First-principles data

When MgAu2Ga (P63/mmc) is calculated with AM05, the electronic DOS in a window of about ±0.2 eV centered on the Fermi energy is 0.219 states/eV per atom.
When MoIr3Co2 (P-6m2) (on the lattice of MoCu3Co2) is calculated with HLE17, the electronic DOS in a window of about ±0.2 eV centered on the Fermi energy is 0.728 states/eV per atom, the spin polarization ratio near the Fermi energy is -30.94 % and the largest local magnetic moment (spin contribution) is 1.818 μB.
When gold (Au) (-0.75% biaxial strain in the (111) plane) is calculated with EAM (force field), the mean atomic volume is 17 Å³/atom. Experimentally, unstrained Au (Fm-3m) has a volume of 16.88 Å³/atom (293 K, diffraction).
When LiAgB2S4 (I-4) is calculated with PET-MAD-S 1.6 (machine-learned potential), the mean atomic volume is 16 Å³/atom.
We ran r2SCAN on PtGa (Pm-3m) (on the lattice of PtAl) and found that its electronic DOS in a window of about ±0.2 eV centered on the Fermi energy is 0.351 states/eV per atom and its average electron speed at the Fermi level is 8.839 10⁵ m/s.
We ran r²SCAN+rVV10 on monoclinic SrGe₂I₆ (No. 12) (-1% biaxial strain in the (001) plane) and found that its maximum first-shell bond length around iodine is 3.270 Å and its εzz (z normal to the (001) plane) is 1.127 %.
When monoclinic Rb₂BaPb₂Te₄ (No. 12) is calculated with PBEsol, the E_form is -0.9 eV atom⁻¹.
We ran HSE06 on monoclinic CuV₃O₈ (No. 12) (-0.5% biaxial strain in the (010) plane) (remark: doubtful: the result may have an error that comes from the set-up or the analysis) and found that its net magnetization is 0.0 μB per atom.
When tetragonal Rb₂NaNbO₄ (No. 121) is calculated with vdW-DF2 (remark: doubtful), the directionally averaged hole effective mass (harmonic mean) is 3.137 m₀.
We ran HSE06+D3 on monoclinic Si₂H₂Cl₄ (No. 14) (at 2 GPa) and found that its lowest optical phonon frequency at Γ (imaginary shown as negative) is 42.74 cm-1.
When orthorhombic HfMn₂Ga₄ (No. 71) is calculated with PBEsol, the electronic DOS in a window of about ±0.2 eV centered on the Fermi energy is 0.492 states/eV per atom, the spin polarization ratio near the Fermi energy is 2.39 % and the largest local magnetic moment (spin contribution) is 2.821 μB.
We ran r2SCAN on orthorhombic Ge₅CdSe₄Te₂ (No. 25) and found that its mean atomic volume is 24 Å³/atom.
When rhombohedral Sc₃Ti₅N₈ (No. 166) (-1% uniaxial strain along [1-100]) is calculated with MACE-MPA-0 (machine-learned potential), the mean atomic volume is 10 Å³/atom.
We ran vdW-DF-cx on triclinic C₆H₁₀N₄O (No. 2) and found that its calculated VBM–CBM gap is 3.9 eV.
We ran r2SCAN on FeSi (Pm-3m) (-1.5% uniaxial strain along [001], other dimensions held) and found that its calculated VBM–CBM gap is 0.0 eV. In experiments on unstrained FeSi (cubic, P213), the band gap is 0.06 eV (single crystal, electrical resistivity).
We ran PBEsol on rhombohedral CSi₅ (No. 155) and found that its E_form is 0.2 eV atom⁻¹.
When tetragonal LuAg₂O₄ (No. 88) (on the lattice of LuCu2O4) is calculated with r2SCAN, the ⟨dNN⟩ is 2.028 Å and the Ag-site bond length averaged over the 4 nearest neighbours is 1.998 Å.
When VS3 (P-1) is calculated with rVV10, the mean atomic volume is 18 Å³/atom.
We ran PBEsol on tetragonal Ba₂Al₂O₅ (No. 123) and found that its mean atomic volume is 13 Å³/atom.
When trigonal ScNb₃C₂P₂ (No. 156) (+1% uniaxial strain along [1-100], other dimensions held) is calculated with r²SCAN+D3(BJ), the electronic DOS in a window of about ±0.2 eV centered on the Fermi energy is 0.220 states/eV per atom.
When trigonal TiMn₂Se₆ (No. 164) (at 3 GPa) is calculated with HSE06, the net magnetization is 0.7 μB per atom.
When orthorhombic CaB₂Se₄ (No. 66) (on the lattice of CaB2S4) is calculated with r2SCAN, the ⟨dNN⟩ is 2.148 Å and the Se-site bond length averaged over the 2 nearest neighbours is 2.032 Å.
We ran LDA on monoclinic In₅GaN₅As (No. 8) (+2% biaxial strain in the (001) plane, other dimensions held) and found that its electronic DOS in a window of about ±0.4 eV centered on the Fermi energy is 0.071 states/eV per atom.
We ran vdW-DF on Nb2MoSe4Te2 (P3m1) (remark: doubtful: it includes the strain energy of another functional's geometry) and found that its E_form is -0.6 eV atom⁻¹.